The (112̄0) surface plane of ordered Mg₀.₅Zn₀.₅O in R3m, rhombohedral (4.8 Å film) was studied in SevenNet-0 (machine-learned potential), where its E_surf equals 1.1 J m-2.
Within optB88-vdW, an atomically thin sheet of Cl₄Hf₃N₄Zr in Cm, monoclinic (2 layers) is found to have an E_vac − E_CBM of 4.8 eV.
Within PBE, GeSn4SiN8 in Pm is found to have a mass density of 5.368 g/cc, an average nearest-neighbor distance ⟨dNN⟩ of 1.907 angstrom, a lattice parameter a of 8.581 angstrom, a lattice constant b of 3.303 angstrom, a c of 8.611 angstrom and a lattice angle β of the conventional cell of 119.4 °.
Within r²SCAN, the (1 0 0) surface plane of CoPtSi₂ in Pmn2₁, orthorhombic (8.6 Å film) is found to have a density of states within about 0.2 eV of the Fermi energy of 0.473 states/eV per atom.
Within PBE, the (1 1 0) surface plane of FeNi₂Pt in Pmmm, orthorhombic (8.5 Å film) is found to have a net magnetic moment μ of 1.2 μB per atom.
The (101̄0) surface plane of samarium monotelluride in P6₃/mmc, hexagonal (7.6 Å film) was studied in LDA, where its net magnetic moment μ equals 3.0 μB per atom.
Within r²SCAN, the (112̄0) surface plane of ordered In₀.₂₅Ga₀.₇₅P in P3m1, trigonal (7.9 Å film) (remark: doubtful: it includes the strain energy of another functional's geometry) is found to have an E_surf of 0.7 J m-2.
The point defect V_Al⁰ (site 3 of 4) in Al₂InN₃ in P3m1, trigonal (36-atom cell) was studied in PBE (remark: doubtful: the moment doesn't fit the electron count, so bands are partly filled on this k-mesh), where its net spin magnetisation per cell equals 1.922 μB and its largest single-site spin moment (m_max) equals 0.383 μB.
The (1 0 0) surface plane of gallium niobate in I4̄m2, tetragonal (7.6 Å film) was studied in r²SCAN, where its calculated Eg (direct) equals 3.596 eV.
The (112̄0) surface plane of GaInS₃ in R3c, rhombohedral (12.7 Å film) was studied in HSE06@PBE, where its calculated bandgap equals 2.4 eV. Experimentally, bulk GaInS3 (P61) has a band gap of 2.73 eV (imaging spectroscopic ellipsometry).
Within PET-OMat-S (machine-learned potential), Ga3P2As in I-4m2 is found to have an atomic volume of 22 Å^3/atom.
Within LDA, a thin (001)-oriented layer of CoRh (about 8 Å thick ({10-11} on the underlying hexagonal axes), with Ru for the outermost Co) is found to have an E_vac − EF of 5.3 eV.
N₈Sc₇Y in R3̄m, rhombohedral was studied in PBE, where its lattice parameter a equals 3.231 angstrom and its c equals 63.30 angstrom.
antifluorite lithium selenide was studied in r2SCAN+D3(BJ), where its atomic volume equals 17 Å^3/atom. In the lab, Li2Se (Fm-3m) shows a volume of 18.05 Å³/atom (diffraction).
Within PBE+D3(BJ), HfSe₄Ta in C2/m, monoclinic is found to have an atomic volume of 22 Å^3/atom.
Within PBEsol, the (1 1 1) surface plane of indium in Im3̄m, cubic (5.5 Å film) is found to have an E_vac − EF of 4.2 eV. Experiment gives In (tetragonal, In type, I4/mmm) a work function of 4.08 eV.
Within PBE, GeSi₂ in Pm, monoclinic is found to have a lattice parameter a of 6.811 angstrom, a lattice constant b of 3.938 angstrom, a c of 9.637 angstrom and a lattice angle β of the conventional cell of 90.00 °.
The point defect Ga_Si in O₆SiSnZn₂ in P2₁/c, monoclinic (1 in 4) was studied in MACE-MPA-0 (machine-learned potential), where its energy of substitution equals 2.9 eV.
Within PBEsol, La4Hf3O12 in R-3 is found to have an atomic volume of 13 Å^3/atom.
Al₆Co₂Ni in P3̄1m, trigonal was studied in PET-OMat-S (machine-learned potential), where its aggregate shear-wave velocity VS equals 3.235 km s⁻¹ and its θD^el equals 450.7 K.
AlBN₂ in P3m1, trigonal was studied in PBE, where its lattice parameter a equals 2.860 angstrom, its c equals 9.395 angstrom, its mass density equals 3.284 g/cc, its average nearest-neighbor distance ⟨dNN⟩ equals 1.665 angstrom and its shortest interatomic contact equals 1.523 angstrom.
An atomically thin sheet of orthorhombic arsenic (5 layers) was studied in optB88-vdW, where its E_vac − E_CBM equals 4.4 eV.
Within PBE, the point defect W_Al in alpha-aluminum oxide in R3̄c, rhombohedral (1 in 16) is found to have an energy of substitution of 6.8 eV.
The (110) surface of TiVMnFe in P4mm (4.1 Å film) was studied in PBEsol (remark: doubtful), where its density of states within about 0.2 eV of the Fermi energy equals 1.345 states/eV per atom.